Computed values

At the r²SCAN+rVV10 with independent particles and HSE06's gap level, hexagonal La2O2S in P-3m1 (gap: HSE06, wavelength: 532, thickness: 500) shows a polarization-dependent absorption edge shift of 0.09 eV, an absorption coefficient at 532 nm of 0.00 per μm, an ion-clamped dielectric constant within the independent-particle approximation (IPA) of 4.67 and a V-number of 27.2. In the lab, it shows an electronic permittivity of 4.67.
According to DFT-PBEsol, ThHg3 in P63/mmc has an intrinsic resistivity at 300 K of 32.0 μΩ·cm.
At the DFT-PBEsol level, tetragonal LiNiAl5 in P4/mmm shows an intrinsic resistivity at 300 K of 10.5 μΩ·cm.
According to DFT-r2SCAN, hexagonal Sc2ReC2N in P6_3/mmc has a calculated band gap of 0.00 eV.
According to r²SCAN+rVV10, tetragonal CsLi(N3)2 in I-42d has a formation energy per atom of -0.22 eV/atom.
At the DFT-r2SCAN level, tetragonal Ag3AuBr4 in P-42m shows a mh* along the heaviest direction of 1.26 m0, an energy separation between the highest and second-highest valence bands at the VBM k-point of 0.00 eV, a closest approach in energy of the next band to the lowest conduction band in the vicinity of the CBM of 2.82 eV, a smallest energy separation to the next band among states near the valence band maximum of 0.00 eV and a r2SCAN-calculated average conduction-band effective mass parallel to the layers of 0.23 m0.
According to DFT-r2SCAN, orthorhombic BaCdTe2 in Cmc2_1 has a calculated Kane parameter Ep for the transition across the lowest direct bandgap of 1.20 eV and a calculated optical absorption edge minus bandgap of 0.16 eV.
At the Boltzmann equation in PET-MAD, on a structure that the potential relaxed and DFT didn't level, PtSnS in Pca21 (temperature: 300) shows an average κL at 300 K (MLIP, BTE) of 16.02 W/(m K), a lattice thermal conductivity along the most conductive direction at 300 K from the Boltzmann transport equation with a machine-learned potential of 17.14 W/(m K), a lattice thermal conductivity along the least conductive direction at 300 K (BTE, machine-learned potential) of 13.96 W/(m K), a ratio of maximum to minimum directional lattice thermal conductivity at 300 K from the Boltzmann transport equation with a machine learning interatomic potential of 1.23, an orientation-averaged phonon thermal conductivity at 300 K excluding phonon-isotope scattering (BTE with MLIP force constants) of 16.70 W/(m K) and an avg. phonon linewidth/frequency (300 K, BTE, ML potential) of 0.3 %.
According to r²SCAN+rVV10, NaLiZnBr4 in Pc (remark: without LO-TO splitting) has a highest Γ-point phonon frequency of 342 1/cm.
According to DFT-r2SCAN, type-I clathrate Ba4Ag3Si20 has a ρ of 4.11 g/cm3, a ΔE vs. competing phases of 12 meV per atom, an E_coh of 4.30 eV/atom and a N(EF) of 0.37 per eV per atom.
According to DFT-PBEsol, triclinic LiUO2(BO3) in P1 has a formation energy per atom of -2.71 eV/atom.
At the r²SCAN+rVV10, for the best-conducting or the mean polarisation level, orthorhombic ZrGa2 in Cmmm (remark: above a zero of ε1 at 1.34 eV that is too damped to count) shows a lowest plasmon energy ħω_p (highest-conductivity or averaged polarization) of 15.61 eV.
According to DFT-r2SCAN, orthorhombic Mn3RuOs in Imm2 has a net spin moment of 0.00 μ_B/atom.
According to linear response in r²SCAN, cubic TiCu2Hg in Fm-3m has a λe-ph of 0.39.
According to DFT-r2SCAN, Na2Li4Au3In3 in I-4m2 has a cell volume per atom of 18.5 Å3/atom.
According to rev-vdW-DF2, AlSn2Cl7 in P31m has a net spin moment of 0.00 μ_B/atom.
At the DFT-r2SCAN level, monoclinic Cu3Zr5Te12 in P2/m shows a square root of the Fermi-surface average of v_F² of 3.18 10⁵ m/s.
According to r²SCAN with independent particles and HSE06's gap, at long wavelengths, triclinic SnWO3F2 in P1 has an IPA birefringence Δn(0) in the static limit of 0.096 and an index of refraction n(λ → ∞) at the independent-particle level of 2.04.
According to DFT-r2SCAN, LiMg2Ga in P63/mmc has a ρ of 2.68 g/cm3, a ΔE vs. competing phases of 31 meV per atom, an E_coh of 2.13 eV/atom and a N(EF) of 0.21 per eV per atom.
At the r²SCAN+rVV10 level, trigonal NaBaLaH6 in P3 shows a ρ of 3.77 g/cm3 and a ΔE vs. competing phases of 32 meV per atom.
At the DFT-r2SCAN level, cubic YRhH3 in Pm-3m shows a calculated band gap of 0.00 eV.
According to DFT-HSE06, TlAsS2 in Cc has a calculated band gap of 1.90 eV. In experiments on TlAsS2 (lorandite, P21/c), the band gap is 1.8 eV.
According to DFT-PBEsol, NaYPt2As2 in P63/mmc has a minimum eigenvalue of the electron-phonon resistivity tensor ρe-ph at 300 K of 39.43 μΩ·cm, a resistivity anisotropy ρ_max/ρ_min of 5.66, an electron-phonon resistivity at 77 K in the Ziman approximation of 11.78 μΩ·cm, a phonon-limited (1/ρ)(dρ/dT) at T = 300 K of 0.34 % per K, an electron momentum relaxation time at 300 K (Drude model) of 4.4 fs and a plasma frequency (PBEsol) of 4.53 eV.
At the optB86b-vdW level, monoclinic SnGeF4 in P2_1 shows a ρ of 4.39 g/cm3.
According to Boltzmann equation in PET-MAD, on a structure that the potential relaxed and DFT didn't, orthorhombic Rb2Zn3S4 in C222 (temperature: 300) has an average κL at 300 K (MLIP, BTE) of 1.25 W/(m K), a lattice thermal conductivity along the most conductive direction at 300 K from the Boltzmann transport equation with a machine-learned potential of 1.48 W/(m K), a lattice thermal conductivity along the least conductive direction at 300 K (BTE, machine-learned potential) of 0.87 W/(m K), a ratio of maximum to minimum directional lattice thermal conductivity at 300 K from the Boltzmann transport equation with a machine learning interatomic potential of 1.70, an orientation-averaged phonon thermal conductivity at 300 K excluding phonon-isotope scattering (BTE with MLIP force constants) of 1.26 W/(m K) and an avg. phonon linewidth/frequency (300 K, BTE, ML potential) of 4.0 %.
At the DFT-r2SCAN level, monoclinic Y2ReOs2Al in C2/m (remark: the magnetic order is undecided) shows a net spin moment of 0.09 μ_B/atom.
At the DFT-PBEsol level, trigonal Ca2MgTl3 in P-3m1 shows a net spin moment of 0.00 μ_B/atom.
According to r²SCAN+D3, Li2BeH4 in Fd-3m has a net spin moment of 0.00 μ_B/atom.
According to DFT-r2SCAN, monoclinic CsSbO2 in C2/c has a cell volume per atom of 24.1 Å3/atom.
According to DFT-HSE06, orthorhombic CaAg2Cl4 in Cmmm has a calculated band gap of 2.89 eV.
At the r²SCAN+rVV10 level, monoclinic BaPd2Bi2 in P2_1/m shows a formation energy per atom of -0.71 eV/atom.
According to DFT-r2SCAN, rhombohedral PbGeO3 in R-3 has a r2SCAN-calculated average mh* of 1.22 m0, a m*_DOS,e of 3.12 m0, an effective electron mass mn* in the direction of lowest mass of 0.78 m0, an effective electron mass mn* in the direction of largest mass of 1.52 m0, an interband spacing to the next-higher band at the electron band edge of 1.05 eV and a m*_DOS,h of 1.29 m0.